First-principles data

crystal; symmetry; case; expt.; method; remark; result
AgBi2S3Cl; P21/m; +2% biaxial strain in the (001) plane, other dimensions held; -; PBEsol; doubtful; hole mass (harmonic mean over directions) 0.517 m_e
Pb2MgSe3; Immm, orthorhombic; biaxial ε_∥ = +3%, (001) plane; -; EV93; -; hole mass (harmonic mean over directions) 0.247 m_e
InGaP2; P3m1, trigonal; biaxial ε_∥ = +3%, (0001) plane; -; GLLB-SC; -; hole mass (harmonic mean over directions) 0.247 m_e
CuZnHgBS4; I-4, tetragonal; with the lattice vectors of CuZnHgBSe4; -; r2SCAN; -; hole mass (harmonic mean over directions) 0.385 m_e
LiNbO3-type ZnSnO3; R3c, rhombohedral; +1.2% [1-100] uniaxial strain; -; PBEsol; -; "hole mass (harmonic mean over directions) 2.416 m_e; energy relative to the unstrained cell 1.027 meV/atom; uniaxial stress, positive in tension 2.588 GPa"
LuCuO2; R-3m; -; -; r2SCAN; doubtful; hole mass (harmonic mean over directions) 2.205 m_e
C6H14N4O4Te2; P-1, triclinic; -; -; rVV10; -; "hole mass (harmonic mean over directions) 1.373 m_e; shear modulus (Hill average) 3.99 GPa; Young's modulus (Hill average) 10.63 GPa; Poisson's ratio (Hill average) 0.333"
1T-PtS2; -; -; -; HSE06+D3; doubtful; hole mass (harmonic mean over directions) 1.196 m_e
ScBiS3; R3c, rhombohedral; -; -; HSE06; doubtful: two programs disagree under PBEsol; hole mass (harmonic mean over directions) 0.949 m_e
SrZrO3; Cmcm, orthorhombic; +1.8% shear, axes [100] and [001]; -; PBEsol; doubtful; hole mass (harmonic mean over directions) 1.817 m_e
ScSiGeTaO8; I-4m2; -; -; r2SCAN+rVV10; -; hole mass (harmonic mean over directions) 3.206 m_e
γ-GaSe; -; uniaxially strained by +1.5% along [11-20], zero transverse strain; GaSe (phase not stated): hole mass = 0.5 m_e (density-of-states, approximate value, p-type, Hall constant); r2SCAN+D3(BJ); -; "hole mass (harmonic mean over directions) 0.307 m_e; energy relative to the unstrained cell 1.570 meV/atom; uniaxial stress, positive in tension 1.523 GPa"
C6H8P2; P21/c; -; -; r2SCAN+D4; -; hole mass (harmonic mean over directions) 0.674 m_e
W3MoS8; Imm2, orthorhombic; P = 2 GPa; -; r2SCAN+rVV10; -; hole mass (harmonic mean over directions) 0.627 m_e
Pb4ZnS5; I4, tetragonal; with the lattice vectors of Pb4CdS5; -; WC; doubtful; hole mass (harmonic mean over directions) 0.478 m_e
alpha-NiMoO4; C2/m; +0.8% biaxial strain in the (001) plane; unstrained NiMoO4 (C2/m): ordered moment = 1.45 μB (for Ni, 1.5 K, neutron powder diffraction); HISS; -; "hole mass (harmonic mean over directions) 1.443 m_e; largest spin moment on one atom 1.774 μB"
Bi2O2Se; I4/mmm, tetragonal; uniaxially strained by -2.4% along [100], zero transverse strain; unstrained Bi2O2Se (I4/mmm): hole mass = 0.3 m_e (single crystal, transverse, ARPES); PBEsol; -; "hole mass (harmonic mean over directions) 0.455 m_e; energy relative to the unstrained cell 5.944 meV/atom; uniaxial stress, positive in tension -4.161 GPa"
Na2ThSb2; P-3m1, trigonal; +2.25% shear, axes [1-100] and [11-20]; -; r2SCAN+SOC; doubtful; hole mass (harmonic mean over directions) 0.392 m_e
B-Ta2O5; -; -3% [100] uniaxial strain; -; AK13; doubtful; hole mass (harmonic mean over directions) 4.219 m_e
C2H6IP; Pbca, orthorhombic; -; -; r2SCAN+D3(BJ); doubtful; hole mass (harmonic mean over directions) 6.867 m_e
PbSnS2; Amm2; +1% biaxial strain in the (001) plane, other dimensions held; -; MS0; -; hole mass (harmonic mean over directions) 0.213 m_e
Rb2ZnH4; I4/mmm, tetragonal; -; -; HSE06; doubtful; hole mass (harmonic mean over directions) 0.521 m_e
HfZr2SSe5; P3m1, trigonal; -; -; rev-vdW-DF2; doubtful: the gap is so narrow that the bands may be inverted; hole mass (harmonic mean over directions) 0.252 m_e
rhombohedral Al4C3; R-3m; +3.38% shear strain between [0001] and [11-20]; -; r2SCAN+rVV10; -; "hole mass (harmonic mean over directions) 0.737 m_e; energy relative to the unstrained cell 4.694 meV/atom; shear stress 3.930 GPa"